Task: estimate the HSE result for AlB2-type VB2 [P6/mmm, hexagonal].
Answer: magnetic moment 0.03 μB/atom

Q: What does HSEsol give for TiNi austenite?
A: The magnetic moment is 1.00 μB/atom.

Q: What does rVV10 give for monoclinic Li3NiCoMnO6 [C2, monoclinic]?
A: The magnetic moment is 0.08 μB/atom.

Task: estimate the optB88-vdW result for NaCl-type YbP.
Answer: magnetic moment 0.00 μB/atom

Task: estimate the r2SCANh result for cubic NbFeSb [F-43m, cubic].
Answer: magnetic moment 0.00 μB/atom

Q: What does r2SCANh give for rutile-type NiF2 (remark: in its own antiferromagnetic order)?
A: The magnetic moment is 0.00 μB/atom.

Q: What does GGA-PBE give for alpha-KYbW2O8?
A: The magnetic moment is 0.08 μB/atom.

Q: What does revPBE give for orthorhombic BaFe2Se3 [Pnma, orthorhombic] (remark: in its own antiferromagnetic order)?
A: The magnetic moment is 0.00 μB/atom.

Q: What does BEEF-vdW give for UO [Fm-3m]?
A: The magnetic moment is 1.11 μB/atom.

Task: estimate the optB88-vdW result for corundum-type Ti2O3.
Answer: magnetic moment 0.00 μB/atom

Task: estimate the r2SCANh result for layered perovskite Sr2RuO4 [I4/mmm] (remark: in its own antiferromagnetic order).
Answer: magnetic moment 0.00 μB/atom

Q: What does AM05 give for TiBe12 [I4/mmm]?
A: The magnetic moment is 0.00 μB/atom.

Task: estimate the vdW-DF-cx result for hexagonal Co2Al5 [P63/mmc, hexagonal].
Answer: magnetic moment 0.00 μB/atom

Q: What does optB86b-vdW give for thiospinel CuRh2S4?
A: The magnetic moment is 0.00 μB/atom.

Task: estimate the AM05 result for C14 Laves phase TaFe2.
Answer: magnetic moment 0.13 μB/atom

Task: estimate the r2SCAN0 result for CuSiO3·H2O dioptase.
Answer: magnetic moment 0.12 μB/atom

Task: estimate the RPBE result for cubic Gd2O3 [Ia-3, cubic].
Answer: magnetic moment 0.00 μB/atom

Task: estimate the r²SCAN result for rock-salt NbC.
Answer: magnetic moment 0.00 μB/atom

Task: estimate the rev-vdW-DF2 result for orthorhombic GdPt [Pnma, orthorhombic].
Answer: magnetic moment 3.56 μB/atom
Measurements on it find a saturation moment per atom of 3.35 μB (polycrystal, 4.2 K, spontaneous magnetization).

Q: What does r2SCAN+D3 give for tetragonal Fe2B [I4/mcm]?
A: The magnetic moment is 1.53 μB/atom.
When it is measured, the saturation moment per atom is 1.28 μB (Al2Cu type, bulk magnetic measurements).

Task: estimate the optB86b-vdW result for andradite garnet Ca3Fe2Si3O12 (remark: in its own antiferromagnetic order).
Answer: magnetic moment 0.00 μB/atom

Task: estimate the revTPSS result for spinel FeCr2S4 [Fd-3m, cubic].
Answer: magnetic moment 0.29 μB/atom
Measurements on FeCr2S4 (Fd-3m) find a saturation moment per atom of 0.227 μB (spinel).

Q: What does HSE give for orthorhombic BaMnF4 [Cmc21, orthorhombic] (remark: in its own antiferromagnetic order)?
A: The magnetic moment is 0.00 μB/atom.

Task: estimate the HSE result for monoclinic LiYbW2O8 [P2/c, monoclinic].
Answer: magnetic moment 0.08 μB/atom